DFT results

Crystal & Symmetry & System & Method & Remark & Result & measured \\
\hline
Sn3S2Se4 & P3m1 & +0.5% uniaxial strain along [0001] & rVV10 & without LO-TO splitting & top optical phonon 290 cm-1 & - \\
Hf6TeSe3 & Amm2 & cell parameters taken from Ti6TeSe3 & rVV10 & without LO-TO splitting & top optical phonon 249 cm-1 & - \\
Pd-Au-In-Sn compound Pd2AuInSn & P3m1 & - & r2SCAN-L & - & calculated band gap 0.0 eV & - \\
MgHfAg4 & Cmmm & at 3 GPa & OFR2 & - & calculated band gap 0.0 eV & - \\
Pt-Cu-Al compound PtCu2Al & F-43m & - & DFT-HSE06 & - & density of states within about 0.2 eV of the Fermi level 0.259 states/eV per atom; mean Fermi velocity 12.52 10⁵ m/s & - \\
Pb2MnO3 (lead manganese oxide) & Immm & - & DFT (LDA) & not the ground state & density of states within about 0.2 eV of the Fermi level 0.223 states/eV per atom; spin polarisation near the Fermi level -6.52 %; largest spin moment on one atom 3.139 μB & - \\
TaNbAs2O10 & Amm2 & - & HISS & - & bulk modulus 119 GPa & - \\
TaNO & C2/m & -2.4% biaxial strain in the (100) plane & DFT-r2SCAN & - & volume 13 Å³/atom & unstrained TaNO (C2/m): volume = 13.51 Å³/atom (diffraction) \\
Li2TaNbO6 (lithium tantalum niobium oxide) & Imm2 & - & MS0 & - & mean electron mass 0.58 m_e & - \\
TiMoSi2 (titanium molybdenum silicide) & Immm & - & RPA@r2SCAN & doubtful: it includes the strain energy of another functional's geometry & energy of formation -0.3 eV/atom & - \\
Al4S4BrClI2 & P1 & - & rVV10 & - & lowest optical phonon at the zone centre (negative if imaginary) 37.26 cm⁻¹ & - \\
ZnHg3Se4 (zinc mercury selenide) & R3m & - & DFT-PBEsol & - & lowest optical phonon at the zone centre (negative if imaginary) 19.66 cm⁻¹ & - \\
chalcopyrite zinc tin diarsenide & I-42d & (001) plane strained biaxially by -1% & DFT (LDA) & - & volume 24 Å³/atom & unstrained ZnSnAs2 (I-42d): volume = 25.04 Å³/atom (diffraction) \\
InGa3As4 (indium gallium arsenide) & R3m & - & HISS & - & calculated band gap 1.1 eV & In0.25Ga0.75As (alloy, F-43m): band gap = 1.18 eV (film, strained on GaAs, optical measurement) \\
Hg2AsI2 & P-1 & - & r2SCAN+D3(BJ) & - & lattice constant a 7.179 Å; lattice constant b 7.498 Å; lattice constant c 7.594 Å; density 7.166 g/cm³; mean distance to the nearest neighbour 2.601 Å; shortest distance from I to its first shell of neighbours 2.737 Å & - \\
Cs2Be2PAs & P-6m2 & - & SOGGA11-X & - & calculated smallest direct gap 2.821 eV & - \\
Co-Pd compound CoPd8 & I4/mmm & - & HISS & - & net moment 0.6 μB/atom & - \\
B4P2AsSb & P-4m2 & - & HISS & - & volume 13 Å³/atom & - \\
MgHg2ZnTe4 (magnesium mercury zinc telluride) & P3m1 & - & DFT-r2SCAN & - & volume 33 Å³/atom & - \\
RaSrBr4 (radium strontium bromide) & R-3m & - & DFT-PBEsol & - & energy of formation -2.3 eV/atom & - \\
molybdenum monoboride (MoB) & I41/amd & (100) plane strained biaxially by +1.6% & DFT-PBEsol & - & density of states within about 0.2 eV of the Fermi level 0.346 states/eV per atom; energy relative to the unstrained cell 10.15 meV/atom; mean in-plane stress, positive in tension 9.745 GPa & - \\
Ta2Co3Ru3 & Fmmm & - & SevenNet-0 (machine-learned potential) & - & energy of formation -0.2 eV/atom & - \\
cubic cadmium(II) telluride & - & under uniaxial strain of +3% in the [001] direction & PET-OMat-S (machine-learned potential) & - & mean lattice thermal conductivity at 300 K 5.747 W/(m K); lattice thermal conductivity across the c axis at 300 K 5.665 W/(m K); lattice thermal conductivity along the c axis at 300 K 5.912 W/(m K); mean lattice thermal conductivity at 300 K with a single isotope of each element 5.844 W/(m K) & unstrained CdTe (F-43m): thermal conductivity = 0.06 W/(cm K) (298 K, approximate value), thermal conductivity = 6.2 W/(m K), thermal conductivity = 7.5 W/(m K) (300 K) \\
CuCNSe & R3m & - & DFT-r2SCAN & - & elastic constant C13 29.57 GPa; elastic constant C33 181.3 GPa; elastic constant C44 7.32 GPa; Poisson's ratio (Hill average) 0.360; longitudinal speed of sound in a polycrystal 4.210 km/s; transverse speed of sound in a polycrystal 1.969 km/s & - \\
cesium hexaiodotellurate(IV) (Cs2TeI6) & Fm-3m & - & DFT (LDA) & - & mean electronic relative permittivity 5.353; long-wavelength refractive index (mean over directions) 2.314; birefringence (extraordinary less ordinary index) 0.000 & - \\
NbPtSi (niobium platinum silicide) & P63mc & - & SCAN+rVV10 & - & volume 15 Å³/atom & NbPtSi (Pnma): volume = 15.00 Å³/atom (diffraction) \\
FeSi-type PtAl & - & under uniaxial strain of +3.6% in the [111] direction, other dimensions fixed & MACE-MPA-0 (machine-learned potential) & without LO-TO splitting & top optical phonon 278 cm-1 & - \\
Ti-Ru compound Ti3Ru & Cmcm & - & DFT-PBEsol & - & transverse speed of sound in a polycrystal 2.974 km/s; elastic Debye temperature 401.5 K & - \\
ZnGa2 & Fm-3m & - & optB88-vdW & - & volume 19 Å³/atom & - \\
kotulskite (PdTe) & P63/mmc & - & HISS & - & lowest optical phonon at the zone centre (negative if imaginary) 78.56 cm⁻¹ & - \\
CuAl2-type Zr2Ni & - & - & HISS & - & volume 18 Å³/atom & volume = 18.32 Å³/atom (diffraction) \\
Cu3AsSe4 & I-42m & under +4.5% shear between [110] and [001] & DFT-HSE06 & - & energy relative to the unstrained cell 5.294 meV/atom; shear stress 1.740 GPa & - \\